Sc2(SeO4)3 (P21/c): theory against experiment

Density. Calculations give 3.36 g/cm³ with r²SCAN. Measurements give 3.37 g/cm³ (monoclinic, X-ray density).

Volume. Calculations give 15.08 Å³/atom with r²SCAN. Experiment gives 15.02 Å³/atom (diffraction).